Calculated properties

At the PBE+D3(BJ) level, ordered TiS0.5Se1.5 (P3m1, trigonal) shows a bulk elastic modulus of 45 GPa.

At the HSE06 level, TiSiO4 (titanium orthosilicate) (Cmmm, orthorhombic) (-0.8% biaxial strain in the (010) plane) shows a calculated bandgap energy of 2.59 eV.

In the lab, MgF2 (P42/mnm) shows a band gap of 12.0 eV. At the HSE03 level, fluorite-type magnesium fluoride shows a calculated bandgap energy of 8.28 eV.

At the PET-OMat-S (machine-learned potential) level, CuBiSe2 (R3m) shows a stiffness matrix element C11 of 39.33 GPa, a stiffness matrix element C12 of 39.27 GPa, a stiffness matrix element C13 of 33.80 GPa, a stiffness matrix element C33 of 66.21 GPa and a stiffness matrix element C44 of -19.82 GPa.

At the r2SCAN+rVV10 level, Pb4S2TeSe (Pm) (remark: doubtful) shows a CBM effective mass of 0.82 m_e.

According to PBE, Ca2SnO4 (Pbam) has a lowest zone-center optical phonon frequency (negative if imaginary) of 100.4 cm-1.

At the PBEsol level, Eu1 K1 Pd5 Zn5 (Cmm2, orthorhombic) (on the lattice of KEuPd5Cu5) (remark: doubtful) shows an electronic density of states near the Fermi level (within about 0.4 eV) of 0.747 states/eV per atom and a spin polarisation near the Fermi level of 47.63 %.

At the r2SCAN+rVV10 level, HgSn2ZnO4 (Imm2) (at 3 GPa) shows an a-axis length of 5.294 Å, a lattice constant b of 5.506 Å, a c-axis lattice parameter of 8.376 Å, a density of 7.718 g/cm3, an average nearest-neighbor distance ⟨dNN⟩ of 2.081 Å and an average Hg-site bond length (4 nearest neighbors) of 2.385 Å.

According to PET-OMat-S (machine-learned potential), CdZnSSe (R3m) (remark: without LO-TO splitting) has a highest optical phonon frequency at Γ of 260 cm-1.

According to HSE06@PBE, Bi1 K1 Te2 (R-3m, rhombohedral) has a calculated minimum direct energy gap of 1.781 eV.

In the lab, GaP (zinc blende, F-43m) shows a highest zone-centre phonon of 367 cm⁻¹ (Raman spectroscopy). According to PBEsol, wurtzite gallium phosphide (remark: without LO-TO splitting) has a highest optical phonon frequency at Γ of 368 cm-1.

At the PET-OMat-S+D3(BJ) (machine-learned potential) level, HfSe2 (P42/nmc) (at 0.5 GPa) shows a cell volume per atom of 23.2 A^3/atom.

According to CHGNet 0.3.0 (machine-learned potential), As1 Ga3 Sb2 (P3m1, trigonal) (+3% biaxial strain in the (0001) plane, other dimensions held) has a total energy per atom referenced to zero strain of 10.76 meV/atom and an average in-plane normal stress (+ tensile, − compressive) of 2.083 GPa.

According to MACE-MPA-0 (machine-learned potential), B2 Ta1 Ti1 (R-3m, rhombohedral) has a GH of 136.2 GPa, a Young's modulus (Voigt–Reuss–Hill average) of 343.0 GPa, a stiffness matrix element C11 of 408.6 GPa, a stiffness matrix element C12 of 128.5 GPa, a stiffness matrix element C13 of 174.7 GPa and a stiffness matrix element C33 of 365.1 GPa.

At the PBE+D3(BJ) level, ordered In0.5Ga0.5S (P-6m2, hexagonal) (-3.6% uniaxial strain along [0001]) shows a total energy per atom referenced to zero strain of 4.333 meV/atom and a σ_uniaxial (tensile > 0) of -1.614 GPa.

According to PBE+D3(BJ), rhombohedral BiAlO3 (R3c, rhombohedral) has a calculated minimum direct energy gap of 2.761 eV.

At the PET-OMat-S (machine-learned potential) level, RuNiCo2 (P4/mmm) shows a GH of 99.51 GPa, a Young's modulus (Voigt–Reuss–Hill average) of 250.7 GPa, a stiffness matrix element C11 of 259.4 GPa, a stiffness matrix element C12 of 131.2 GPa, a stiffness matrix element C13 of 136.9 GPa and a stiffness matrix element C33 of 237.6 GPa.

At the SevenNet-l3i5 (machine-learned potential) level, K1 La1 O6 Ta2 (P4/mmm, tetragonal) (remark: without LO-TO splitting) shows a highest optical phonon frequency at Γ of 673 cm-1.

According to RPBE, ScAlO3 (scandium aluminate) (R3c, rhombohedral) (-2.4% uniaxial strain along [0001]) has a total energy per atom referenced to zero strain of 3.941 meV/atom and a σ_uniaxial (tensile > 0) of -5.146 GPa.

At the PET-OMat-S (machine-learned potential) level, PdNi (P-3m1) shows a ΔEf of 0.08 eV per atom.

According to LDA, ordered LiTa0.5Nb0.5O3 (P4/mmm, tetragonal) (remark: without LO-TO splitting) has a highest optical phonon frequency at Γ of 930 cm-1.

At the PBE level, Al1 B1 N2 (P3m1, trigonal) (at 10 GPa) (remark: without LO-TO splitting) shows a highest optical phonon frequency at Γ of 1162 cm-1.

According to PBEsol, Al1 Co6 Ir2 Ta3 (Cm, monoclinic) (at 3 GPa) has an a-axis length of 8.118 Å, a lattice constant b of 4.934 Å, a c-axis lattice parameter of 8.176 Å, a density of 14.13 g/cm3, an average nearest-neighbor distance ⟨dNN⟩ of 2.398 Å and a shortest bond length from Ta to its first coordination sphere of 2.471 Å.

At the PBE+D3(BJ) level, LiAlBr4 (lithium tetrabromoaluminate) (P-4m2, tetragonal) shows a cell volume per atom of 24.5 A^3/atom.